| compound | symmetry | system | experimental value | functional | remark | ω_max(Γ) [cm^-1] |
|---|---|---|---|---|---|---|
| Hg4SnS4Te | R3m | - | - | DFT (PBEsol) | without LO-TO splitting | 217 |
| monoclinic Cd₃ZnSe₃Te | Cm | +0.75% [100] uniaxial strain | - | HSE06 hybrid DFT | without LO-TO splitting | 189 |
| rhombohedral ordered Cd₀.₇₅Hg₀.₂₅Te | R3m | - | - | AM05 | without LO-TO splitting | 166 |
| NaNO3 | R32 | - | NaNO3 (R-3c): highest zone-centre phonon = 1384 cm⁻¹ (powder, film, micro-Raman) | DFT (PBEsol) | without LO-TO splitting | 1361 |
| wurtzite MgSe | P63mc | +2% biaxial strain in the (0001) plane, other dimensions held | - | r2SCAN+D3(BJ)-ATM | without LO-TO splitting | 284 |
| rhombohedral Na₂CdSnCl₆ | R3 | - | - | r2SCAN meta-GGA | without LO-TO splitting | 246 |
| orthorhombic ZrPd₃Au₂ | Cmmm | -2% isotropic strain within the (001) plane | - | DFT (PBEsol) | without LO-TO splitting | 211 |
| tetragonal copper zinc silicon selenide | I4̄2m | - | - | r2SCAN meta-GGA | without LO-TO splitting | 403 |
| orthorhombic ScInSnAl | Pmmm | - | - | DFT (PBEsol) | without LO-TO splitting | 228 |
| rhombohedral SrBi₂Sc₂O₇ | R32 | - | - | DFT (PBEsol) | without LO-TO splitting | 775 |
| tetragonal Ni₂AuPb | P4/mmm | - | - | DFT (PBEsol) | without LO-TO splitting | 192 |
| SrNi2Cd | R-3m | - | - | HSE06 hybrid DFT | without LO-TO splitting | 218 |
| trigonal CaScAu₂Ga₂ | P3̄m1 | - | - | PET-OMAD-S (machine-learned potential) | without LO-TO splitting | 218 |
| monoclinic Li₂Mg₂TlGaO₆ | C2 | -0.75% isotropic strain within the (001) plane | - | DFT (PBEsol) | without LO-TO splitting | 583 |
| trigonal elemental sulfur | P3₂21 | [11̄00], [112̄0] shear strain component = +1.2% | unstrained S (orthorhombic S8, Fddd): highest zone-centre phonon = 470 cm⁻¹ (powder, Raman) | rVV10 | without LO-TO splitting | 472 |
| γ′-TiNi₃ | - | - | - | EAM (force field) | without LO-TO splitting | 339 |